Q: What does vdW-DF2 give for UO2Br (Cmcm) (remark: doubtful: the gap is so narrow that the bands may be crossed or inverted)?
A: The calculated band gap is 0.05 eV.

Q: What does GAM give for Ge2TiTe4 (C2/m)?
A: The volume is 32.4 Å³/atom.

Q: What does r2SCAN give for trigonal W$_{2}$RuCo$_{2}$Si$_{4}$ (No. 156)?
A: The shear modulus (Hill average) is 94.04 GPa, the Young's modulus (Hill average) is 246.4 GPa, the elastic constant C11 is 354.3 GPa, the elastic constant C12 is 167.3 GPa and the elastic constant C13 is 131.5 GPa.

Q: What does PET-OMat-S (machine-learned potential) give for rhombohedral MnNiS$_{2}$ (No. 166) (remark: without LO-TO splitting)?
A: The highest zone-center phonon frequency is 442 cm-1.

Task: estimate the SOGGA result for orthorhombic Na$_{2}$ZnSnSe$_{4}$ (No. 42).
Answer: formation energy -0.68 eV/atom

Q: What does OFR2 give for tetragonal TaPd (No. 129)?
A: The volume is 16.2 Å³/atom.

Q: What does r2SCAN give for NiCo2Ge2 (P4/mbm)?
A: The density of states within about 0.2 eV of the Fermi level is 0.671 states/eV per atom.

Task: estimate the SevenNet-0 (machine-learned potential) result for tetragonal Ce$_{3}$ZnN (No. 123) (remark: doubtful: it relaxed to a cell whose proportions differ from the given one's by over 8%).
Answer: volume 20.8 Å³/atom

Q: What does HSE06 give for orthorhombic FeZn$_{3}$O$_{4}$ (No. 38) (FM configuration)?
A: The largest spin moment on one atom is 3.607 μB.

Task: estimate the PBEsol result for a sheet of yttrium triiodide (same cell size and shape as NpI$_{3}$).
Answer: mean distance to the nearest neighbour 3.081 Å, height between the outermost atoms 4.666 Å and mean distance from the Y site to its 8 nearest neighbours 3.162 Å

Q: What does PBEsol+DMFT give for hexagonal Ti$_{3}$GeN$_{2}$ (No. 194)?
A: The largest lasting moment of a d shell in the paramagnet is 0.081 μB, the largest instantaneous moment of a d shell is 1.549 μB and the mass enhancement of the quasiparticles is 1.179.

Task: estimate the AM05 result for cubic Fe$_{3}$Pt (No. 223) (FM configuration).
Answer: volume 12.6 Å³/atom
Experiment gives Fe3Pt (Pm-3m) a volume of 12.97 Å³/atom (diffraction).

Task: estimate the HSE06 result for monoclinic Ag$_{2}$SiSe$_{3}$ (No. 14).
Answer: lattice constant a 6.942 Å, lattice constant b 7.001 Å, lattice constant c 13.94 Å, density 5.345 g/cm³, mean distance to the nearest neighbour 2.400 Å and β of the conventional cell 118.2 °

Q: What does LDA give for trigonal ordered Si$_{0.5}$Ge$_{0.5}$ (No. 156)?
A: The elastic constant C33 is 194.1 GPa, the elastic constant C44 is 52.10 GPa, the Poisson's ratio (Hill average) is 0.209, the Vickers hardness (empirical estimate) is 9.353 GPa, the longitudinal speed of sound in a polycrystal is 6.437 km/s and the transverse speed of sound in a polycrystal is 3.902 km/s.

Task: estimate the MACE-MPA-0 (machine-learned potential) result for rhombohedral NbGaO$_{2}$ (No. 166) (remark: without LO-TO splitting).
Answer: highest zone-center phonon frequency 449 cm-1

Q: What does r2SCAN give for tetragonal FeCo$_{3}$Al$_{2}$ (No. 123) (-0.5% uniaxial deformation along [001]) (remark: doubtful)?
A: The density of states within about 0.2 eV of the Fermi level is 1.077 states/eV per atom, the spin polarisation near the Fermi level is -27.10 % and the largest spin moment on one atom is 1.214 μB.

Task: estimate the HSE06 result for monoclinic ordered MgNi$_{5}$As$_{1.5}$P$_{0.5}$ (No. 5) ((010) biaxial strain, ε = -1.5%).
Answer: calculated band gap 0.00 eV

Q: What does MACE-MPA-0+D3(BJ) (machine-learned potential) give for Ga2AsPO6 (R3m) (remark: without LO-TO splitting)?
A: The highest zone-center phonon frequency is 796 cm-1.

Q: What does HISS give for monoclinic Zr$_{4}$CoSe$_{8}$ (No. 12)?
A: The largest spin moment on one atom is 1.977 μB.

Q: What does LDA give for tetragonal LaV$_{2}$B$_{2}$ (No. 139)?
A: The volume is 14.5 Å³/atom.

Q: What does LC-ωPBE give for BaSrW2O8 (I-4)?
A: The calculated band gap is 11.81 eV.

Task: estimate the r2SCAN result for tetragonal MnCu$_{3}$Zn$_{4}$ (No. 123) (remark: doubtful: it relaxed to a cell whose proportions differ from the given one's by over 8%).
Answer: volume 13.0 Å³/atom

Task: estimate the HSE06@PBE result for Ga2TeSe (P63mc) (+1.6% biaxial strain in the (0001) plane).
Answer: calculated smallest direct gap 0.697 eV
As measured, GaTe0.5Se0.5 (alloy, monoclinic, C2/m) has a band gap of 1.8 eV (nanostructure, photoluminescence).

Q: What does AM05 give for tetragonal Sc$_{4}$CoAg$_{3}$ (No. 123) (+2.4% uniaxial deformation along [001])?
A: The density of states within about 0.2 eV of the Fermi level is 0.918 states/eV per atom and the largest spin moment on one atom is 0.000 μB.

Q: What does LDA (VWN) give for tetragonal VAu (No. 123) (remark: not the ground state; doubtful)?
A: The density of states within about 0.2 eV of the Fermi level is 1.298 states/eV per atom and the mean Fermi velocity is 3.435 10⁵ m/s.

Q: What does r2SCAN give for rhombohedral BaAl$_{2}$TiO$_{6}$ (No. 146) (R3 ordering, 67% unlike pairs)?
A: The energy relative to the R-3 order with 67% unlike pairs is 0.041 meV/atom.

Task: estimate the MACE-MPA-0 (machine-learned potential) result for cubic MoMn$_{3}$Te$_{4}$ (No. 215).
Answer: volume 27.6 Å³/atom

Task: estimate the N12 result for monoclinic Nb$_{3}$WCo$_{2}$Si$_{4}$ (No. 5).
Answer: density of states within about 0.2 eV of the Fermi level 0.551 states/eV per atom

Q: What does r2SCAN give for monoclinic Ir$_{5}$NiGe$_{4}$ (No. 6)?
A: The density of states within about 0.2 eV of the Fermi level is 0.708 states/eV per atom.

Task: estimate the PBEsol result for tetragonal FeCo$_{2}$Ga$_{3}$ (No. 123).
Answer: volume 11.5 Å³/atom

Q: What does r2SCAN give for tetragonal MgLaIrGe$_{2}$ (No. 119) (+2.4% uniaxial deformation along [001])?
A: The lattice constant a is 4.173 Å, the lattice constant c is 11.41 Å, the density is 8.372 g/cm³, the mean distance to the nearest neighbour is 2.719 Å, the shortest distance from Ge to its first shell of neighbours is 2.590 Å and the longest distance from Ge to its first shell of neighbours is 2.633 Å.

Q: What does AM05 give for Cs2SiAsP (Ima2)?
A: The hole mass (harmonic mean over directions) is 0.741 m_e.